Computed values

HSE12 run on Ni2Ga2Al [P-3m1], +1% biaxial strain in the (0001) plane finished: theoretical energy gap = 0.0 eV
HSE06 run on trigonal RbYS2 [No. 164], constrained to the RbScS2 lattice finished: theoretical energy gap = 3.0 eV [experiment: RbYS2 (R-3m): optical gap 4.04 eV (at room temperature, from photoluminescence excitation spectra, on an Eu-doped single crystal)]
HSE06 run on trigonal Au2AgInSb [No. 156] (remark: doubtful: it relaxed to a cell whose proportions differ from the given one's by over 8%) finished: theoretical energy gap = 0.0 eV
PBEsol run on hexagonal AgTi4SnC2 [No. 187], constrained to the MgTi4SnC2 lattice finished: theoretical energy gap = 0.0 eV
HSE06+D3(BJ) run on trigonal TaZr2S6 [No. 164] finished: theoretical energy gap = 0.0 eV
HSE06 run on YVN2 [R-3m] finished: theoretical energy gap = 0.0 eV
HSE06 run on trigonal NaLi2InP2 [No. 164] finished: theoretical energy gap = 1.1 eV
r2SCANh run on baddeleyite TiO2 finished: theoretical energy gap = 3.6 eV [experiment: TiO2 (TiO2(B)): band gap 3.0 eV (n-type)]
HSE06 run on wurtzite BP, uniaxial strain ε = +1.6% along [11-20] finished: theoretical energy gap = 1.7 eV [experiment: unstrained BP (zinc blende, F-43m): band gap 2.0 eV]
OFR2 run on tetragonal Ag2Au2SnSb [No. 99] finished: theoretical energy gap = 0.0 eV
optPBE-vdW run on trigonal KCdSbCl6 [No. 149], biaxially strained by -3% in the (0001) plane, cell otherwise fixed finished: theoretical energy gap = 3.3 eV
HSE06 run on tetragonal KTaF6 [No. 132], constrained to the AgTaF6 lattice finished: theoretical energy gap = 8.6 eV
HISS run on tetragonal ZrTaRh2 [No. 123] finished: theoretical energy gap = 0.0 eV
DD-PBE0 run on wurtzite MgTe [P63mc], -2% uniaxial strain along [11-20] finished: theoretical energy gap = 3.6 eV [experiment: unstrained MgTe (β, wurtzite, P63mc): band gap 3.49 eV (direct)]
LDA run on SnCdSeTe [Pmn21], on the lattice of SnGeSeTe finished: theoretical energy gap = 0.3 eV
HSE06 run on orthorhombic BaAu2ZnIn [No. 22] finished: theoretical energy gap = 0.0 eV
HSE06 run on tetragonal LaSc2In [No. 123], constrained to the LaY2In lattice finished: theoretical energy gap = 0.0 eV
BEEF-vdW run on trigonal TiZrTaS6 [No. 156] (remark: doubtful: it relaxed to a cell whose proportions differ from the given one's by over 8%) finished: theoretical energy gap = 0.0 eV
r2SCAN run on monoclinic Cd2Si2AsN3 [No. 5] (remark: doubtful: it relaxed to a cell whose proportions differ from the given one's by over 8%) finished: theoretical energy gap = 0.9 eV
ωB97X run on rhombohedral LiAlSn2O6 [No. 146] finished: theoretical energy gap = 9.3 eV
optPBE-vdW run on Y3LuO6 [P3m1], on the lattice of La3LuO6 finished: theoretical energy gap = 3.5 eV
OFR2 run on AgAlO2 [P63/mmc] finished: theoretical energy gap = 1.6 eV [experiment: AgAlO2 (Pna21): band gap 2.83 eV]
mBEEF run on MoCdInF6 [P312] finished: theoretical energy gap = 2.0 eV
HLE17 run on monoclinic Ge2TeSe4S2 [No. 5], uniaxial strain ε = -1% along [010] finished: theoretical energy gap = 0.2 eV